[GGA-PBEsol] CuLi2Sb [Fm-3m, cubic]: electronic density of states near the Fermi level (within about 0.2 eV) = 0.333 states/eV per atom, average vF = 6.409 10⁵ m/s, second-order elastic constant C11 = 50.42 GPa, second-order elastic constant C12 = 62.71 GPa, second-order elastic constant C44 = 62.78 GPa
[PBE+SOC] SrAuSi3 [I4mm]: electronic density of states near the Fermi level (within about 0.2 eV) = 0.244 states/eV per atom
[r2SCAN+SOC] BiInAsSb [R3m, rhombohedral]: electronic density of states near the Fermi level (within about 0.2 eV) = 0.511 states/eV per atom
[revPBE] Fe3Co2Pt [Cmmm, orthorhombic]: electronic density of states near the Fermi level (within about 0.2 eV) = 0.931 states/eV per atom, spin polarization around the Fermi energy = -70.91 %, maximum site-projected spin moment = 2.893 μ_B
[GGA-PBEsol] CuInSn2O6 [Pmm2, orthorhombic], ε_[001] = -1.2%, uniaxial: electronic density of states near the Fermi level (within about 0.2 eV) = 0.235 states/eV per atom, spin polarization around the Fermi energy = -69.06 %, maximum site-projected spin moment = 0.150 μ_B, E_strained − E_unstrained = 0.554 meV/atom, applied uniaxial stress (σ > 0 for tension) = -1.120 GPa
[rev-vdW-DF2] ReSeTe [P-6m2, hexagonal]: electronic density of states near the Fermi level (within about 0.2 eV) = 0.978 states/eV per atom
[LDA] Co3Au3Sn2 [R3m, rhombohedral]: electronic density of states near the Fermi level (within about 0.2 eV) = 0.973 states/eV per atom, spin polarization around the Fermi energy = -48.76 %, maximum site-projected spin moment = 1.426 μ_B
[r²SCAN] AgAuAl [R3m, rhombohedral]: electronic density of states near the Fermi level (within about 0.2 eV) = 0.274 states/eV per atom, average vF = 10.38 10⁵ m/s
[revPBE] TaNbCN [P3m1], -3.6% biaxial strain in the (10-10) plane: electronic density of states near the Fermi level (within about 0.2 eV) = 0.586 states/eV per atom, average vF = 4.139 10⁵ m/s, E_strained − E_unstrained = 20.91 meV/atom, avg. in-plane stress (+ = tension) = -6.151 GPa
[GGA-PBE] WVAs2Cl2 [P-6m2, hexagonal]: electronic density of states near the Fermi level (within about 0.2 eV) = 0.606 states/eV per atom
[GGA-PBE] ordered CoNiSi0.5Ge1.5 [Pm, monoclinic], ε_[010] = -2%, uniaxial: electronic density of states near the Fermi level (within about 0.2 eV) = 0.384 states/eV per atom
[LDA] bcc sodium, at a pressure of 6 GPa: electronic density of states near the Fermi level (within about 0.2 eV) = 0.359 states/eV per atom, average vF = 11.81 10⁵ m/s, unscreened plasma energy averaged over polarisation directions = 7.330 eV, directionally averaged resistivity–mean free path product = 10.46 10⁻¹⁶ Ω m² [measured: Na (Im-3m) at ambient pressure: plasma energy 5.7 eV (by fitting optical data)]
[GGA-PBEsol] ordered Ge0.75Sn0.25 [P-4m2, tetragonal], -1% (100) biaxial strain: electronic density of states near the Fermi level (within about 0.2 eV) = 0.069 states/eV per atom
[WC] W3GePb5 [Fmm2]: electronic density of states near the Fermi level (within about 0.2 eV) = 0.686 states/eV per atom
[LDA] Cs2AgBiCl6 [P4/mmm], at 6 GPa: electronic density of states near the Fermi level (within about 0.2 eV) = 0.111 states/eV per atom
[GGA-PBE] ordered Ta0.25Nb0.75C [P-6m2, hexagonal], +0.8% (0001) biaxial strain (remark: doubtful): electronic density of states near the Fermi level (within about 0.2 eV) = 0.451 states/eV per atom, E_strained − E_unstrained = 2.677 meV/atom
[LDA] HfSnSe2Te2, ultrathin sheet, ε_biax = -1.5% in plane: electronic density of states near the Fermi level (within about 0.2 eV) = 0.264 states/eV per atom
[PW91] Mo2Ru3 [R-3m, rhombohedral], +2% (10-10) biaxial strain: electronic density of states near the Fermi level (within about 0.2 eV) = 1.226 states/eV per atom
[LAK] ZrTaCSi [R3m, rhombohedral], at a pressure of 3 GPa: electronic density of states near the Fermi level (within about 0.2 eV) = 0.569 states/eV per atom, average vF = 4.614 10⁵ m/s
[GGA-PBEsol] Hf2TiSe6, ultrathin sheet, -1% in-plane uniaxial strain perpendicular to the shortest lattice vector (remark: doubtful): electronic density of states near the Fermi level (within about 0.2 eV) = 0.141 states/eV per atom
[optB88-vdW] ordered SnS0.5Te0.5 [P4/mmm, tetragonal], in the Ge2STe lattice: electronic density of states near the Fermi level (within about 0.2 eV) = 0.098 states/eV per atom
[r²SCAN] SrPtAs [P63/mmc, hexagonal], ε_[1-100] = -1.2%, uniaxial: electronic density of states near the Fermi level (within about 0.2 eV) = 0.564 states/eV per atom, E_strained − E_unstrained = 1.032 meV/atom, applied uniaxial stress (σ > 0 for tension) = -1.237 GPa
[GFN1-xTB (tight binding)] NbWS4 [P-6m2, hexagonal], +1.5% biaxial strain in (0001), no Poisson relaxation: electronic density of states near the Fermi level (within about 0.2 eV) = 0.772 states/eV per atom, E_strained − E_unstrained = 4.752 meV/atom, avg. in-plane stress (+ = tension) = 2.750 GPa
[GGA-PBEsol] GaVC2 [P3m1, trigonal], +3.6% (0001) biaxial strain: electronic density of states near the Fermi level (within about 0.2 eV) = 0.309 states/eV per atom, E_strained − E_unstrained = 32.34 meV/atom, avg. in-plane stress (+ = tension) = 12.34 GPa